Calculated properties

TaNbN2 (Amm2) by r2SCAN meta-GGA => volume 10.8 Å³ per atom
Sn3Ag4In5 (Cm) by PET-MAD-S 1.6 (machine-learned potential) => shear modulus (Hill average) 15.68 GPa, Young's modulus (Hill average) 43.10 GPa, highest zone-centre vibration of the computed cell 167.2 cm⁻¹, Poisson's ratio (Hill average) 0.375, longitudinal speed of sound in a polycrystal 3.082 km/s, transverse speed of sound in a polycrystal 1.380 km/s
titanium orthosilicate (TiSiO4) (I-4) by DFT (PBEsol) => computed widest gap near the Fermi level 3.952 eV, computed gap between filled and empty levels 3.952 eV
LaNiGa2 (Cmmm), (100) surface, 6.4 Å film by r2SCAN meta-GGA (remark: doubtful: it includes the strain energy of another functional's geometry) => surface energy 1.28 J/m²
silver arsenate (Ag3AsO4) (P-43n) by DFT (PBEsol) (remark: doubtful) => density of states within about 0.4 eV of the Fermi level 0.096 states/eV per atom
(11-20) wurtzite gallium arsenide surface, 10.0 Å film by PBE+D3 => ionization potential 4.94 eV [measured: GaAs (F-43m): ionisation energy = 5.5 eV (photoemission threshold)]
ZnCd3Se4 (I-42m) by r2SCAN+D4 (remark: doubtful: the cell and its end members may not have kept one structure) => energy of mixing from ZnSe and CdSe in the P4/nmm structure 20.76 meV/atom
CsGdCdTe3 (Cmcm) by DFT (PBEsol) => lattice constant a 4.486 Å, lattice constant b 16.78 Å, lattice constant c 11.69 Å [measured: a = 4.512, b = 16.783, c = 11.818 Å (293 K, diffraction, on the paper's own axes)]
HfTa2W3C6 (Pm) by DFT (PBEsol) => density 14.94 g/cm³, mean distance to the nearest neighbour 2.172 Å, lattice constant a 5.400 Å, lattice constant b 3.122 Å, lattice constant c 7.672 Å, β of the conventional cell 90.39 °
ZrTa5C6 (P-3m1), neutral point defect V_Zr, 48-atom cell by r2SCAN meta-GGA => mean outward shift of the defect site's first shell of neighbours 0.055 Å, largest shift of a host atom 0.074 Å
(11-20) Be2YTaSi2 surface (P-3m1), 7.4 Å film by PET-OMat-S (machine-learned potential) => surface energy 1.55 J/m²
CaLa (Pm-3m) by DFT (PBEsol) => density of states within about 0.4 eV of the Fermi level 1.461 states/eV per atom, shear modulus (Hill average) 15.33 GPa, Young's modulus (Hill average) 38.22 GPa, elastic constant C11 33.67 GPa, elastic constant C12 20.89 GPa, elastic constant C44 27.15 GPa
(001) scheelite-type calcium molybdate surface, 11.3 Å film by MACE-MPA-0 (machine-learned potential) => surface energy 0.48 J/m²
ScAlO3 (C2/m), neutral Al vacancy, 30-atom cell, from the pure elements by DFT (PBE) => formation energy 11.20 eV
GaAlP2, (11-20) slab, about 8 Å thick ({110} on the underlying cubic axes), with N for the outermost P by DFT (PBEsol) => ionization potential 4.96 eV
As4Se3S3, sheet by DFT (PBEsol) (remark: doubtful) => ionization potential 5.39 eV
RhAsI (P3m1), atomically thin sheet, 1 layer by DFT (PBE) => density of states within about 0.2 eV of the Fermi level 0.696 states/eV per atom
(0001) ScZn3 surface (P63/mmc), 4.4 Å film by DFT (PBE) => computed band gap 0.00 eV
SnOS (P213), point defect Ta_Sn, 1 in 8 by DFT (PBEsol) => lattice constant a 5.751 Å, mean distance from the doped site to its 3 nearest neighbours 1.944 Å, change in volume per atom 1.110 %
Zr4CdSnC2 (P-6m2) by DFT-LDA => lattice constant a 3.307 Å, lattice constant c 14.68 Å
tetragonal InTe (I4/mcm), (101) surface, 5.5 Å film by DFT-LDA => electron affinity 4.44 eV
Ba3Cd2Sb4 (C2/m) by TPSS (remark: doubtful: it includes the strain energy of another functional's geometry) => formation energy -0.81 eV per atom
(11-20) In3PAsSb surface (P3m1), 8.9 Å film by DFT (PBE) => computed smallest direct gap 0.819 eV
(11-20) KO3Br surface (R3m), 8.9 Å film by r2SCAN+D3(BJ)-ATM => surface energy 0.27 J/m²
GaAl3P3As (Pmm2) by HSE06@PBE => computed widest gap near the Fermi level 2.103 eV, computed gap between filled and empty levels 2.103 eV
(010) arsenopyrite iron arsenic sulfide surface, 5.6 Å film by PET-OMat-S (machine-learned potential) => surface energy 1.04 J/m²
tungsten trisulfide (WS3) (P4/ncc), atomically thin sheet, 1 layer by DFT (PBE) => electron affinity 4.69 eV
(100) Cs2Se3 surface (Cmc21), 16.2 Å film by DFT (PBE) => mean distance to the nearest neighbour 2.883 Å, distance between the film's outermost nuclei 15.66 Å, shortest distance between two atoms 2.373 Å
(11-20) MgSnSb2 surface (R3m), 9.3 Å film by DFT (PBEsol) => mean distance to the nearest neighbour 2.767 Å, distance between the film's outermost nuclei 8.122 Å, shortest distance between two atoms 2.705 Å
Ge11Si4C (Pm), neutral point defect V_Ge (site 7 of 11), 32-atom cell by DFT (PBE) => density of states within about 0.4 eV of the Fermi level 0.076 states/eV per atom
(110) CoCu2 surface (Fm-3m), 7.8 Å film by DFT (PBEsol) => work function 4.02 eV
InGaSe2 (R3m) by r2SCAN+D4 => computed widest gap near the Fermi level 0.808 eV, computed gap between filled and empty levels 0.808 eV